DFT results

SnPt2Se6 (C2/m); PET-MAD-S 1.6 (machine-learned potential) (remark: doubtful: it includes the strain energy of another functional's geometry); formation energy per atom: -0.42 eV per atom
Sb2SeTe2 (R3m); r2SCAN+D3(BJ) (remark: doubtful: it includes the strain energy of another functional's geometry); formation energy per atom: -0.15 eV per atom
Ga3AlPAs3 (R3m); PBEsol; formation energy per atom: -0.36 eV per atom
Ge4OS3 (Pm); LDA (remark: doubtful: it includes the strain energy of another functional's geometry); formation energy per atom: -0.55 eV per atom
β-NaFeO2-type MgSiN2; PBE+D3(BJ) (remark: doubtful: it includes the strain energy of another functional's geometry); formation energy per atom: -1.25 eV per atom
RuPt (P-6m2); PET-OMat-S (machine-learned potential); formation energy per atom: 0.12 eV per atom
Rb2Tl2BrCl5 (I4mm); PBEsol; formation energy per atom: -1.28 eV per atom
SnSeS (P1); PET-OMAD-S+D3(BJ) (machine-learned potential); formation energy per atom: -0.48 eV per atom
ordered Hg0.5Zn0.5S (R3m); MACE-MPA-0+D3(BJ) (machine-learned potential); formation energy per atom: -0.50 eV per atom
SnGeS2Se2 (C2/m); r2SCAN+D3(BJ); formation energy per atom: -0.34 eV per atom
Ca2HfRuO6 (I4/m); rSCAN (remark: doubtful: it includes the strain energy of another functional's geometry); formation energy per atom: -2.87 eV per atom
Ca2Mg2CdCuS6 (P31m); BLYP; formation energy per atom: -1.30 eV per atom
anti-rutile Ti2N; PBE (remark: doubtful: it includes the strain energy of another functional's geometry); formation energy per atom: -1.37 eV per atom; vs experimental value: formation enthalpy = -397.4 kJ/mol, or -1.373 eV/atom (handbook value quoted as experimental)
In2GaTe3 (P-3m1); MS2 (remark: doubtful: it includes the strain energy of another functional's geometry); formation energy per atom: -0.26 eV per atom
epsilon-Cu3Sn (Pmmn); LDA (remark: doubtful: it includes the strain energy of another functional's geometry); formation energy per atom: -0.01 eV per atom; vs experimental value: formation enthalpy = -32.8 kJ/mol (orthorhombic Cu3Ti type)
BiSb3Se2Te4 (Cm); PET-MAD-S 1.6+D3(BJ) (machine-learned potential); formation energy per atom: -0.25 eV per atom